DFT results

Sr3Cr2O8 in R-3m
functional: r2SCAN
density of states within about 0.4 eV of the Fermi level: 0.381 states/eV per atom
spin polarisation near the Fermi level: 100 %
largest spin moment on one atom: 1.002 μB

TaNb3N4 in C2/c
functional: rev-vdW-DF2
remark: doubtful: it includes the strain energy of another functional's geometry
formation energy: -1.32 eV/atom

MnGeO4 in C2/m
functional: r²SCAN+rVV10
mean distance from the O site to its 3 nearest neighbours: 1.904 Å

Sr2HfPtO6 in Fm-3m
functional: HSE06
lattice constant a: 8.028 Å
density: 8.278 g/cm³
mean distance to the nearest neighbour: 2.159 Å
shortest distance from O to its first shell of neighbours: 1.984 Å
longest distance from O to its first shell of neighbours: 2.030 Å

1T-NbTe2
functional: optB88-vdW
remark: doubtful: it includes the strain energy of another functional's geometry
formation energy: -0.42 eV/atom

FeC4O4 in Ibam, in the unit cell of RuC4O4
functional: CAM-B3LYP
calculated smallest direct gap: 5.551 eV

Ba2SnO2Se2 in P21/m
functional: HSE06
onset of strong absorption (10 per μm): 3.550 eV
reflectance at 589 nm: 15.92 %
refractive index at 589 nm: 2.328
extinction coefficient at 589 nm: 0.000
refractive index at 193 nm: 2.409
extinction coefficient at 193 nm: 1.569

Rb2CuMnCl6 in P-3m1
functional: LDA
density of states within about 0.2 eV of the Fermi level: 0.501 states/eV per atom
spin polarisation near the Fermi level: 92.56 %
largest spin moment on one atom: 4.012 μB

D019 Fe3Ge, -1.2% equibiaxial strain in (0001)
functional: PBEsol
strain normal to the (0001) plane: 0.807 %

Sr4AuCu3 in Pmm2
functional: PET-OMat-S (machine-learned potential)
formation energy: -0.26 eV/atom

NbW in Cmmm
functional: r2SCAN
density: 13.70 g/cm³
mean distance to the nearest neighbour: 2.783 Å

Hg3SnZnTe5 in R3m
functional: PBEsol
formation energy: -0.14 eV/atom

Sn5Ge3O8 in P4mm, P4mm chemical order, 50% hetero-pairs
functional: HSE06@PBE
calculated smallest direct gap: 1.986 eV

TaTiSi4 in P2/c, +1.5% (100) biaxial strain, out-of-plane dimension fixed
functional: PET-OMat-S (machine-learned potential)
energy relative to the unstrained cell: 7.680 meV/atom
mean in-plane stress, positive in tension: 5.480 GPa

TaNi2 in Fd-3m
functional: r2SCAN
density: 13.10 g/cm³
mean distance to the nearest neighbour: 2.510 Å
lattice constant a: 6.714 Å
mean distance from the Ni site to its 6 nearest neighbours: 2.374 Å

Sr4Ti3O10 in I4/mmm, P = 6 GPa
functional: WC
calculated smallest direct gap: 2.177 eV

C9H5N in P-1, +0.75% equibiaxial strain in (001)
functional: rVV10
hole mass (harmonic mean over directions): 2.655 m_e
energy relative to the unstrained cell: 0.070 meV/atom
mean in-plane stress, positive in tension: 0.142 GPa

NiTa2O6 in P42/mnm
functional: r2SCAN
largest spin moment on one atom: 1.676 μB
median energy of the optical transitions: 6.809 eV
measured: ordered moment = 1.6 μB (for Ni, 1.5 K, neutron powder diffraction)

CuWO3F2 in P21/m
functional: BEEF-vdW
largest spin moment on one atom: 0.683 μB

Mg4SSe2Te in Pmm2, P = 2 GPa
functional: PBEsol
remark: doubtful
hole mass (harmonic mean over directions): 0.630 m_e

V3Pd2Pt in P4/mmm, ε_[110] = +2.4%, uniaxial
functional: mBEEF
remark: doubtful: the reference from which the result counts may be unsound
energy relative to the unstrained cell: 0.647 meV/atom
uniaxial stress, positive in tension: 3.525 GPa

ZrVMo2N4 in P2/m, P2/m order with 22% unlike pairs
functional: PBEsol+DMFT
calculated band gap: 0.00 eV

MnCo4In3 in R-3m, +1.5% (0001) biaxial strain, out-of-plane dimension fixed
functional: PBEsol
mean distance to the nearest neighbour: 2.554 Å
shortest distance from Mn to its first shell of neighbours: 2.556 Å
longest distance from Mn to its first shell of neighbours: 2.640 Å

SrHfSb2O8 in P-3m1
functional: HSE06+BSE
binding energy of the lowest direct exciton: 1.178 eV
energy of the lowest bright exciton: 2.925 eV
onset of strong absorption (10 per μm): 2.827 eV
reflectance at 589 nm: 10.96 %
refractive index at 589 nm: 1.990

Cr3Pt2Pd5 in P4/mmm
functional: PBEsol+SOC
magnetic moment: 0.17 μB/atom

Sr2Mg2SiGe in Ima2
functional: r2SCAN
density: 3.455 g/cm³
mean distance to the nearest neighbour: 2.977 Å
lattice constant a: 9.089 Å
lattice constant b: 9.089 Å
lattice constant c: 15.11 Å

Fe3Pt2Ni in C2/m
functional: PBEsol
lowest optical phonon at the zone centre (negative if imaginary): 75.44 cm⁻¹

B19 TiAu in Pmma
functional: PBEsol
volume: 16.2 Å³/atom
measured: TiAu (Pm-3m): volume = 17.23 Å³/atom (diffraction)

ZnSc2GeO6 in P4/mmm
functional: PBEsol
formation energy: -1.98 eV/atom

W2VS3Se3 in Cm, -1.5% biaxial strain in the (100) plane
functional: rev-vdW-DF2
volume: 18.6 Å³/atom

K2NiF4-type Ca2GeO4 in I4/mmm, +1.5% uniaxial strain along [110]
functional: TPSS
energy relative to the unstrained cell: 1.520 meV/atom
uniaxial stress, positive in tension: 2.962 GPa

Hg3SSe2 in P3m1
functional: WC
calculated band gap: 0.00 eV